| Compound | Space group | System | Method | Remark | Result | experiment |
|---|---|---|---|---|---|---|
| monoclinic AlB2N3 | Cm, No. 8 | at 2 GPa | mBJ | - | electron effective mass m* 1.04 m0 | - |
| cubic AuScZn2 | Fm-3m, No. 225 | - | PBE | - | V/N 17 A^3/atom | - |
| orthorhombic CoCu | Cmmm, No. 65 | - | SevenNet-0 (machine-learned potential) | - | formation energy from the elements 0.2 eV/atom | - |
| trigonal MgZnO2 | P3m1, No. 156 | +3% biaxial strain in the (11-20) plane | GW (G0W0@LDA) | - | calculated energy band gap 3.6 eV | MgZnO2 (alloy, P63mc): band gap = 4.5 eV (film) |
| hexagonal Hf2N2S | P6_3/mmc, No. 194 | -4.5% biaxial strain in the (0001) plane | PBEsol | - | min. optical phonon freq. at Γ (imag. as negative) 56.38 cm-1 | - |
| monoclinic Li4Mn5Ni3O16 | Cm, No. 8 | - | PBE+U | - | magnetization M 0.7 μ_B/atom | - |
| germanous oxide | - | atomically thin sheet | LDA | without LO-TO splitting | top zone-centre optical mode 583 cm-1 | - |
| rock-salt LaTe | Fm-3m | - | WC | - | V/N 33 A^3/atom | volume = 32.91 Å³/atom (diffraction) |
| rhombohedral NiZnTi2O6 | R3, No. 146 | - | r2SCANh | - | calculated energy band gap 3.8 eV | - |
| trigonal NiZnGa2 | P-3m1, No. 164 | - | PET-OMat-S (machine-learned potential) | - | V/N 17 A^3/atom | - |
| cubic Ca3PF3 | Pm-3m, No. 221 | - | SevenNet-0 (machine-learned potential) | - | polycrystalline longitudinal sound velocity 6.566 km s⁻¹; speed of sound (shear waves, polycrystal) 3.705 km s⁻¹; Debye characteristic temperature from elastic data 440.1 K | - |
| TaSiCSn | P3m1 | - | r2SCAN | - | D(E) averaged from about 0.4 eV below to about 0.4 eV above EF 0.518 states/eV per atom | - |
| TiAl3O6 | R3 | - | vdW-DF-cx | - | V/N 9 A^3/atom | - |
| orthorhombic ZrHfSi4 | F222, No. 22 | - | PET-OMat-S (machine-learned potential) | without LO-TO splitting | top zone-centre optical mode 353 cm-1 | - |
| rhombohedral silver iron oxide | R-3m, No. 166 | +1.5% uniaxial strain along [1-100] | PBEsol | - | mean lateral strain ε_lat -0.576 % | - |
| hexagonal CdZn2Te3 | P6_3mc, No. 186 | - | revPBE | - | V/N 33 A^3/atom | - |